Simulation summary

As<sub>2</sub>O<sub>3</sub> in P2/c, monoclinic
functional: DFT (PBE)
atomic volume: 14.6 Å³/atom
expt.: As2O3 (P21/c): volume = 15.41 Å³/atom (diffraction)

FeThI<sub>5</sub>Br in Cc, monoclinic
functional: r²SCAN+U
atomic volume: 42.6 Å³/atom

InAlP<sub>2</sub> in I-42d, tetragonal
functional: DFT (r2SCAN)
atomic volume: 22.9 Å³/atom

CaMg(TeO<sub>3</sub>)<sub>2</sub> in R3, rhombohedral
functional: DFT (PBE)
atomic volume: 18.7 Å³/atom